Computed values

HSE gives tetragonal Co2NiMgN (space group P4/mmm, #123) (remark: doubtful: the cell isn't fully relaxed) a magnetic moment of 0.62 Bohr magnetons per atom.

GGA-PBEsol gives tetragonal ordered In0.4Ga0.6N (space group I-4m2, #119) (pressure: 2 GPa) (remark: without LO-TO splitting) a top zone-centre optical mode of 663 cm⁻¹.

mBJ gives tetragonal TiSi2C3 (space group I-4m2, #119) (remark: doubtful) an electron band mass of 0.37 m_0.

GGA-PBEsol predicts that orthorhombic MgLaNO (space group Pmc21, #26) (remark: doubtful) has a direction-averaged optical dielectric constant of 5.765 and a directionally averaged long-wavelength refractive index of 2.401.

HSE predicts that FrBr2 (space group C2/m) has a calculated direct gap Eg,dir of 3.207 eV.

SG4 gives CsRbLi2Te2 (space group P4mm) a calculated direct gap Eg,dir of 2.330 eV.

MS0 predicts that Hf6VMoSi4 (space group C2/m) has a mean atomic volume of 17.1 A^3/atom.

TASK gives trigonal CsPbBiBr6 (space group P312, #149) an electron band mass of 1.24 m_0.

LDA predicts that spinel MgV2O4 (space group Fd-3m) (-1.6% uniaxial strain along [001]) (remark: not the ground state) has a magnetic moment of 0.55 Bohr magnetons per atom.

r2SCAN+D3(BJ) gives rhombohedral Y2ZrN2 (space group R-3m, #166) a DOS within ~0.2 eV of EF of 0.429 states/eV per atom.

PET-OMat-S+D3(BJ) (machine-learned potential) predicts that tetragonal LiGaSe2 (lithium gallium selenide) (space group I-42d, #122) has a mean atomic volume of 22.8 A^3/atom. When LiGaSe2 (Pna21) is measured, the volume is 22.98 Å³/atom (diffraction).

HSE06+D3(BJ) gives trigonal Hf3Sn2S5Se5 (space group P3m1, #156) an electron band mass of 0.41 m_0.